DFT results

Calculations on TaVO₅ (Pm, #6) with DFT (LDA) yield a calculated smallest direct gap of 1.214 eV.
With DFT-PBEsol, we obtain for Na₆SbBi (P6̄m2, #187) (lattice parameters set to Na₆AsBi values) a calculated smallest direct gap of 0.193 eV.
With DFT-PBEsol, we obtain for Al₂CS (R3m, #160) a calculated smallest direct gap of 1.683 eV.
With DFT-PBE, we obtain for cubic potassium tantalum oxide (under uniaxial strain of -4.5% in the [111] direction) a calculated smallest direct gap of 2.472 eV. Experiment gives unstrained KTaO3 (Pm-3m) a smallest direct gap of 4.35 eV (single crystal, spectroscopic ellipsometry).
With GW (G₀W₀@PBEsol), we obtain for Na₃NbSe₄ (I4̄3m, #217) a calculated smallest direct gap of 2.419 eV.
Calculations on CuZn₂GaS₄ (I4̄2m, #121) (under uniaxial strain of -1% in the [001] direction) with DFT-PBEsol yield a calculated smallest direct gap of 1.279 eV.
With LAK, we obtain for PbAs₂O₆ (P3̄1m, #162) (lattice parameters set to HgAs₂O₆ values) a calculated smallest direct gap of 2.994 eV.
With HSEsol, we obtain for AlBN₂ (P6̄m2, #187) a calculated smallest direct gap of 3.661 eV.
With RPBE, we obtain for ordered Sc₀.₅Ga₀.₅N (Cm, #8) a calculated smallest direct gap of 2.269 eV.
Calculations on TiC₂O₆ (C222, #21) with PBE+U yield a calculated smallest direct gap of 2.873 eV.
Calculations on BiLaO₃ (R3c, #161) with DFT-PBE yield a calculated smallest direct gap of 3.308 eV.
With HSE06@PBE, we obtain for ZnSnO3 (R3c) (+1% biaxial strain in the (0001) plane) a calculated smallest direct gap of 2.682 eV. Experimentally, unstrained ZnSnO3 (R3c) has a band gap of 3.4 eV.